First-principles data

At the DFT (PBEsol) level, TlGaSe2 (I4/mcm) (remark: without LO-TO splitting) shows a maximum zone-center phonon frequency (no LO-TO splitting) of 267 1/cm. At the HSE06@PBE level, InB3N4 (P-43m) shows a computed band-gap energy of 4.7 eV. At the DFT (PBEsol) level, Nb2TaC3 (P-3m1) shows an intrinsic resistivity at 300 K of 19 μΩ-cm. At the DFT (PBEsol) level, CoCuAl3 (P3m1) shows an intrinsic resistivity at 300 K of 7 μΩ-cm. At the PET-OMat-S (machine-learned potential) level, KZnAs (P63/mmc) (+1% uniaxial strain along [0001]) shows an average κL at room temperature of 3.185 W/(m K), a lattice thermal conductivity perpendicular to the c axis at room temperature of 4.165 W/(m K), a lattice thermal conductivity κL along c at room temperature of 1.225 W/(m K) and an isotopically pure lattice thermal conductivity κ_pure at room temperature, averaged over x, y and z of 3.235 W/(m K). According to DFT (PBE), CaAl2Ge2 (P-3m1) has an electronic density of states near the Fermi level (within about 0.2 eV) of 0.116 states/eV per atom. At the DFT (r2SCAN) level, NaZnF3 (Pm-3m) shows a cell volume per atom of 13 Å³/atom. In experiments on NaZnF3 (Pnma), the volume is 11.72 Å³/atom (293 K, diffraction). According to DFT (PBEsol), cubic BaF2 (remark: doubtful) has a cell volume per atom of 19 Å³/atom. Measurements on it find a volume of 19.86 Å³/atom (diffraction). According to Stillinger-Weber (force field), Zn3CdSe4 (Cm) has a ΔE_mix vs. P63mc CdSe and P63mc ZnSe of 11.90 meV per atom. At the revTPSS level, IrPtAl2 (P4/mmm) shows a basal-plane resistivity scaling figure of merit (ρ0λ) of 17.88 10⁻¹⁶ Ω m² and a product of resistivity and electron mean free path along the c direction of 8.042 10⁻¹⁶ Ω m². According to DFT (PBE), ε-ZrH2 (I4/mmm) has a cell volume per atom of 9 Å³/atom. Experimentally, ZrH2 (I4/mmm) has a volume of 9.13 Å³/atom (diffraction). According to PET-OMAD-S (machine-learned potential), Hf2TiC3 (P-3m1) (remark: without LO-TO splitting) has a maximum zone-center phonon frequency (no LO-TO splitting) of 668 1/cm. According to DFT (r2SCAN), VGa2 (P6/mmm) (remark: without LO-TO splitting) has a maximum zone-center phonon frequency (no LO-TO splitting) of 225 1/cm. According to DFT (PBE), MoPt (Pmma) has an electronic density of states near the Fermi level (within about 0.2 eV) of 0.751 states/eV per atom and a mean Fermi velocity ⟨vF⟩ of 3.656 10⁵ m/s. At the DFT (PBEsol) level, tetragonal BaO2 (I4/mmm) (at 2.5 GPa) shows a min. optical phonon freq. at Γ (imag. as negative) of 179.0 1/cm. At the DFT (PBEsol) level, W3Re2 (R-3m) shows a cell volume per atom of 15 Å³/atom. At the DFT (PBE) level, HfTaC2 (P4/mmm) (remark: doubtful) shows a ΔE_mix vs. Fm-3m TaC and Fm-3m HfC of -21.82 meV per atom. At the DFT-LDA level, diamond (C) shows a cell volume per atom of 6 Å³/atom. Measurements on it find a volume of 5.67 Å³/atom (293 K, diffraction). At the DFT (PBEsol) level, cubic Laves phase ZrZn2 shows a unit-cell parameter a of 7.278 Å, a density of 7.648 g/cm³ and an average nearest-neighbour interatomic distance of 2.721 Å. When ZrZn2 (Fd-3m) is measured, a = 7.396 Å (cubic, X-ray diffraction) and the density is 7.16 g/cm³ (cubic). At the DFT (r2SCAN) level, Ru2AlSi (P4/mmm) (2/2 superlattice) shows an E_form of -0.7 eV per atom. According to DFT (PBEsol), TiTaNb2 (P4mm) (remark: without LO-TO splitting) has a maximum zone-center phonon frequency (no LO-TO splitting) of 232 1/cm. At the vdW-DF-C09 level, Al2NP (R3m) ((0001)-plane biaxial strain: -0.8%) shows a strain energy per atom of 1.234 meV per atom and an avg. in-plane stress (+ = tension) of -1.571 GPa. According to PW91, HfZrC2 (I41/amd) has an electronic density of states near the Fermi level (within about 0.2 eV) of 0.140 states/eV per atom. At the DFT (PBEsol) level, Rb2ClF (P4/mmm) shows an elastic Debye temperature θD of 192.4 K. At the MACE-MPA-0 (machine-learned potential) level, MoCu (P4/mmm) shows an E_form of 0.2 eV per atom. At the DFT (PBE) level, RuTi2C2N (P-3m1) (lattice parameters set to HfTi2C2N values) shows an electronic density of states near the Fermi level (within about 0.2 eV) of 0.779 states/eV per atom. At the DFT (PBE) level, Ti2CGe MAX phase ((0001)-plane biaxial strain: +1%) shows a computed band-gap energy of 0.0 eV. When unstrained Ti2CGe (P63/mmc) is measured, the band gap is 0 eV (a metal, no gap). At the DFT (PBEsol) level, CaZn2P2 (P-3m1) (P = 5 GPa) shows a computed band-gap energy of 0.7 eV. At the DFT (r2SCAN) level, cubic perovskite CsCdF3 shows a unit-cell parameter a of 4.487 Å, a density of 5.555 g/cm³, an average nearest-neighbour interatomic distance of 2.430 Å, a shortest F nearest-neighbour distance of 2.244 Å and a d_max from F to its first coordination shell of 2.244 Å. In experiments on it, a = 4.467 Å (cubic perovskite, 300 K, synchrotron powder x-ray diffraction) and the density is 5.639 g/cm³ (perovskite (cubic), 298 K, X-ray). At the DFT (PBEsol) level, D022 InPd3 shows an electronic density of states near the Fermi level (within about 0.2 eV) of 0.419 states/eV per atom, a mean Fermi velocity ⟨vF⟩ of 6.293 10⁵ m/s, a polycrystalline shear modulus in the Voigt-Reuss-Hill approximation of 52.44 GPa, a Young's modulus (Voigt–Reuss–Hill average) of 142.9 GPa, an elastic modulus C11 of 226.1 GPa and an elastic modulus C12 of 128.4 GPa. According to DFT (PBEsol), layered alpha-LiAlO2 (+1.12% [0001]/[1-100] shear strain) has a K0 of 148 GPa. According to DFT (PBEsol), Al2PAs (R-3m) has an electronic density of states near the Fermi level (within about 0.2 eV) of 0.315 states/eV per atom, a mean Fermi velocity ⟨vF⟩ of 7.184 10⁵ m/s, a polycrystalline shear modulus in the Voigt-Reuss-Hill approximation of 48.85 GPa, a Young's modulus (Voigt–Reuss–Hill average) of 125.7 GPa, an elastic modulus C11 of 161.0 GPa and an elastic modulus C12 of 63.89 GPa.